Calculated properties

Task: estimate the PBEsol result for Hg5STe4 in Imm2, #44.
Answer: cell volume per atom 32.6 Å^3/atom

Task: estimate the r²SCAN result for ZnAg3Y4 in P4/mmm, #123.
Answer: cell volume per atom 23.5 Å^3/atom

Q: What does r²SCAN give for Ag3P11 in Cm (-3% biaxial strain in the (001) plane)?
A: The cell volume per atom is 19.7 Å^3/atom.
Experimentally, unstrained Ag3P11 (Cm) has a volume of 20.31 Å³/atom (diffraction).

Q: What does GFN1-xTB (tight binding) give for W2S3Se in Cm, #8 ((100) biaxial strain, ε = +2.4%) (remark: doubtful: it relaxed to a cell whose proportions differ from the given one's by over 8%)?
A: The cell volume per atom is 18.0 Å^3/atom.

Q: What does r²SCAN give for CaWMnP2 in I-4m2 (+2% uniaxial strain along [100]) (remark: doubtful)?
A: The cell volume per atom is 17.9 Å^3/atom.

Q: What does SevenNet-0 (machine-learned potential) give for Fe2B in I4/mcm (+1.2% biaxial strain in the (001) plane)?
A: The cell volume per atom is 9.1 Å^3/atom.
Measurements on unstrained Fe2B (I4/mcm) find a volume of 9.24 Å³/atom (diffraction).

Q: What does MACE-MPA-0 (machine-learned potential) give for InAl5Rb4 in Imm2, #44 ((001) biaxial strain, ε = -1%)?
A: The cell volume per atom is 32.7 Å^3/atom.

Q: What does PET-OMat-S (machine-learned potential) give for HfPbS3 in R3c, #161 ((0001) biaxial strain, ε = -1.6%)?
A: The cell volume per atom is 24.0 Å^3/atom.
In the lab, unstrained HfPbS3 (Pnma) shows a volume of 23.40 Å³/atom (diffraction).

Task: estimate the HSE06 result for BiAu2AgBa4 in R-3m, #166.
Answer: cell volume per atom 36.1 Å^3/atom

Task: estimate the HSE06 result for Pt10Mn2AsP in I4/mmm, #139 ((101)-layered antiferromagnetic order).
Answer: cell volume per atom 15.5 Å^3/atom

Q: What does r²SCAN give for InSbF6 in R-3, #148?
A: The cell volume per atom is 15.8 Å^3/atom.

Task: estimate the HSE06 result for beryllia in P4_2/mnm, #136 ((100) biaxial strain, ε = +1%).
Answer: cell volume per atom 7.2 Å^3/atom
Experiment gives unstrained BeO (P42/mnm) a volume of 6.97 Å³/atom (diffraction).

Q: What does PBEsol give for AlZnRh4Sc2 in P4/mmm, #123?
A: The cell volume per atom is 14.5 Å^3/atom.

Q: What does PET-OMat-S (machine-learned potential) give for SnCoMg2 in P6_3/mmc, #194?
A: The cell volume per atom is 18.4 Å^3/atom.

Q: What does r²SCAN give for PtPdGe in P6_3mc, #186 ((0001) biaxial strain, ε = -1.2%)?
A: The cell volume per atom is 16.0 Å^3/atom.

Q: What does PBEsol give for Sc2In2BN5 in R3m (at 20 GPa)?
A: The cell volume per atom is 9.8 Å^3/atom.